DFT results

We ran HSE06 hybrid DFT on Sr2RuFeO6 (space group Fm-3m) and found that its largest spin moment on one atom is 4.002 μB.
Experimentally, Ba2LaRuO6 (P-1) at ambient pressure has an ordered moment of 1.96 μB (powder, for Ru, neutron diffraction). When Ba2LaRuO6 (space group P-1) (P = 5 GPa) is calculated with DFT (PBE), the largest spin moment on one atom is 1.982 μB and the enthalpy relative to the R-3 structure is -0.040 meV/atom.
When Sr2MnZn2F10 (space group C2/m) is calculated with r2SCAN meta-GGA, the largest spin moment on one atom is 4.610 μB.
When VPtSSe3 (space group P3m1) is calculated with HSE06 hybrid DFT (remark: doubtful: the run may have ended in a false, metastable or unconverged electronic or spin state), the largest spin moment on one atom is 1.304 μB.
When KV4O8 (space group Cm) is calculated with PBE+U, the largest spin moment on one atom is 1.840 μB.
When MgMnTe2 (space group P-4m2) is calculated with revPBE (remark: not the ground state), the largest spin moment on one atom is 4.724 μB.
When La2FeTl10 (space group I4/mmm) is calculated with DFT (PBE), the largest spin moment on one atom is 2.470 μB.
When Ba3IrMn2O9 (space group R3m) is calculated with SCAN, the largest spin moment on one atom is 2.611 μB.
We ran r²SCAN0 on LiCr3O8 (space group Pnnm) (+2% uniaxial strain along [001], other dimensions held) (remark: not the ground state) and found that its largest spin moment on one atom is 2.438 μB.
We ran mBJ on KMgNiO6I (space group P312) and found that its largest spin moment on one atom is 1.805 μB.
When ScBi2FeO6 (space group R3) is calculated with PBE+U, the largest spin moment on one atom is 4.241 μB.
We ran r2SCAN meta-GGA on LiNiVF6 (space group P42nm) and found that its largest spin moment on one atom is 1.840 μB.
When Na2MnFeF6 (space group C2/m) is calculated with HSE03 (remark: not the ground state), the largest spin moment on one atom is 4.301 μB.
We ran DFT (PBEsol) on CdVO3 (space group Cmmm) and found that its largest spin moment on one atom is 1.019 μB and its energy relative to the Cmcm structure is 305.6 meV/atom.
Measurements on BiFeO3 (R3c) find an ordered moment of 3.9 μB (for Fe, give or take 0.2, including the spin that spreads onto neighbouring oxygen, at 5 K, by inelastic neutron scattering, on a single crystal). We ran mBJ on rhombohedral BiFeO3 (space group R3c) (+1.2% biaxial strain in the (0001) plane) and found that its largest spin moment on one atom is 3.998 μB.
When Li2NbOsO6 (space group R3) is calculated with r2SCAN meta-GGA, the largest spin moment on one atom is 2.081 μB.
When TlCrVO5 (space group Pmn21) is calculated with r2SCAN meta-GGA, the largest spin moment on one atom is 1.940 μB.
We ran DFT (PBEsol) on Ba2TiVS6 (space group P-3m1) and found that its largest spin moment on one atom is 0.283 μB.
We ran LDA (VWN) on MgMnF4 (space group Cmmm) (uniaxially strained by +2% along [010]) and found that its largest spin moment on one atom is 4.410 μB.
Experimentally, BaNiF4 (Cmc21) has an ordered moment of 2 μB (for Ni, roughly, at 4.2 K, by neutron diffraction, on a powder). When BaNiF4 (space group Cmc21) (-1.5% uniaxial strain along [100]) is calculated with DFT (PBEsol), the largest spin moment on one atom is 1.684 μB, the energy relative to the unstrained cell is 1.071 meV/atom and the uniaxial stress, positive in tension is -1.533 GPa.
We ran HSEsol on VSeO5 (space group Pnma) (on the lattice of SnSeO5) and found that its largest spin moment on one atom is 0.938 μB.
We ran r2SCAN meta-GGA on Cd2FeGeO5 (space group P4/nmm) and found that its largest spin moment on one atom is 3.700 μB.
When NiTlOF3 (space group P21) is calculated with PBE+U, the largest spin moment on one atom is 1.800 μB.
We ran r2SCAN meta-GGA on InFeO3 (space group Cmcm) and found that its largest spin moment on one atom is 4.000 μB.